r²SCAN run on Tl₂Co₃O₃(SO₄)₂ (P321) finished: density ρ = 4.77 g/cm³, energy relative to the most stable decomposition products = 85 meV per atom, E_coh = 4.37 eV atom⁻¹
r²SCAN run on Rb₂NiP₂ (Immm) finished: average volume per atom = 26.9 Å^3/atom
r2SCAN+U run on FrRbV₂F₆ (Fm3̄m) finished: net magnetization = 0.00 μ_B/atom
r²SCAN run on SrOsO₂N (Ima2) finished: density ρ = 8.84 g/cm³, E_coh = 5.58 eV atom⁻¹, Fermi-level density of states = 0.35 per eV per atom
r2SCAN+rVV10 run on LiAuI₃Cl (Pc), no spin finished: computed minimum vertical gap between the valence and conduction bands = 0.90 eV
r²SCAN run on V₂IrB₂ (Pnnm) finished: net magnetization = 0.00 μ_B/atom
r2SCAN+U run on Cr₂O₃ (P2₁/c) finished: max. atomic moment = 2.39 μB, saturation magnetization = 0.00 T, energy by which FM order is favored over the best competing order = -28 meV per magnetic atom [experiment: Cr2O3 (R-3c): ordered moment = 2.8 μB (for Cr, 4.2 K)]
r2SCAN+U run on VSbO5 (Cc) finished: E_form = -1.91 eV atom⁻¹
r²SCAN run on PbHgO₂ (C2/c) finished: density ρ = 8.66 g/cm³, energy relative to the most stable decomposition products = -9 meV per atom, E_coh = 3.08 eV atom⁻¹
r²SCAN run on monoclinic Li₂ZrO₃ (C2/c) finished: density ρ = 4.19 g/cm³, energy relative to the most stable decomposition products = -18 meV per atom, E_coh = 5.85 eV atom⁻¹ [experiment: density = 4.15 g/cm³]
r2SCAN+rVV10 run on Tl₃GaTe₄ (I4̄2m) finished: density ρ = 7.75 g/cm³, energy relative to the most stable decomposition products = 12 meV per atom, E_coh = 2.86 eV atom⁻¹
r2SCAN+rVV10 run on Cs₃LiCl₄ (Amm2) finished: computed bandgap energy = 5.32 eV
r²SCAN run on Fe2Pt (I4/mmm) finished: average volume per atom = 13.2 Å^3/atom
r²SCAN run on Nb2AlC MAX phase (P63/mmc) finished: average volume per atom = 14.6 Å^3/atom
r²SCAN run on Fe₂Be (I4/mcm) finished: E_form = -0.06 eV atom⁻¹
GGA-PBE run on Ti₄NiBi₂ (I4/mcm) finished: density ρ = 8.10 g/cm³, energy relative to the most stable decomposition products = -57 meV per atom, E_coh = 4.72 eV atom⁻¹, Fermi-level density of states = 1.15 per eV per atom
r²SCAN run on NaCuO₂ (Cmcm) finished: average volume per atom = 12.9 Å^3/atom [experiment: NaCuO2 (C2/m): volume = 11.45 Å³/atom (diffraction)]
r2SCAN+D4 run on BiSbTe3 (R3m) finished: average volume per atom = 34.3 Å^3/atom
r2SCAN+rVV10 run on Ba2HgAs2 (Cmc21) finished: density ρ = 6.45 g/cm³, energy relative to the most stable decomposition products = -29 meV per atom, E_coh = 3.36 eV atom⁻¹
r2SCAN+rVV10 run on TlAgCdSe₂ (P2₁/m) finished: average volume per atom = 26.4 Å^3/atom
r²SCAN run on FeIr₃ (Cmmm) finished: computed bandgap energy = 0.00 eV
r2SCAN+rVV10 run on Li2Mn3Te4 (I-42m) (remark: the magnetic order is undecided) finished: energy by which FM order is favored over the best competing order = -222 meV per magnetic atom
r²SCAN run on BaAuCd (P6₃/mmc) finished: computed bandgap energy = 0.00 eV
GGA-PBE run on RhPd₂Pt₆ (Immm) finished: density ρ = 17.85 g/cm³, E_coh = 5.16 eV atom⁻¹, Fermi-level density of states = 2.31 per eV per atom
r²SCAN run on Ce2RhPt4Si3 (Ibam) finished: net magnetization = 0.00 μ_B/atom
GGA-PBE run on MgAuGa (P6̄2m) finished: modulus of rigidity = 28 GPa, Young modulus = 75 GPa
rev-vdW-DF2 run on GeH3I (Cmc21) finished: E_form = 0.01 eV atom⁻¹
r²SCAN run on stannite Cu₂CdGeTe₄ finished: average volume per atom = 28.6 Å^3/atom
GGA-PBE run on SrRu₂B₂ (I4/mmm) finished: E_form = -0.33 eV atom⁻¹
r2SCAN+rVV10 run on trigonal K₃ErV₂O₈ finished: average volume per atom = 15.8 Å^3/atom [experiment: volume = 16.26 Å³/atom (293 K, diffraction)]
GGA-PBE run on RbAlSiO4 (P63) finished: net magnetization = 0.00 μ_B/atom
r²SCAN run on LuPb (Pm-3m) finished: E_form = -0.34 eV atom⁻¹